Simulation summary

When the neutral Vac_O defect (next to 1 Ti) in Ba1 O3 Ti1 (Pm) (simulation box of 30 atoms) is calculated with HSE06, the calculated largest gap near EF is 2.688 eV, the calculated occupied-unoccupied gap is 0.000 eV, the cell spin magnetic moment is 1.996 Bohr magnetons and the maximum site-projected spin moment is 0.291 Bohr magnetons. In experiments on undoped Ba1 O3 Ti1 (P4mm), the band gap is 3.4 eV (bulk). When Al1 C1 Ta1 Ti1 (R3m) is calculated with PET-MAD-S 1.6 (machine-learned potential), the volume is 14.0 Å³/atom. We ran PBEsol on the (100) Ta1 W1 surface (Cmmm) (8.0 Å slab) and found that its E_surf is 3.70 J/m^2. When CuTaO3 (R-3c) is calculated with RPBE, the calculated band gap is 0.81 eV. Experiment gives it a band gap of 2.23 eV (powder, diffuse reflectance). When the In_Cd defect in As1 Cd2 P3 (C2) (on 1 of 8 sublattice sites) is calculated with LDA (remark: doubtful: it includes the strain energy of another functional's geometry), the substitution energy E_sub is 0.35 eV. We ran MACE-MPA-0 (machine-learned potential) on the neutral Vac_N defect (site 2 of 2) in B1 N1 (P-6m2) (48-atom supercell, B-rich conditions) (remark: doubtful: it includes the strain energy of another functional's geometry) and found that its E_form is 3.83 eV. When the neutral Vac_Se defect in Ge1 Se2 (I-42d) (simulation box of 24 atoms) is calculated with HSE06@PBE, the calculated largest gap near EF is 1.773 eV and the calculated occupied-unoccupied gap is 1.773 eV. In experiments on undoped Ge1 Se2 (amorphous), the optical gap is 2.2 eV (optical absorption). When the (100) surface of ZrS2 (Pca21) (9.6 Å film) is calculated with MACE-MPA-0+D3(BJ) (machine-learned potential), the E_surf is 1.27 J/m^2.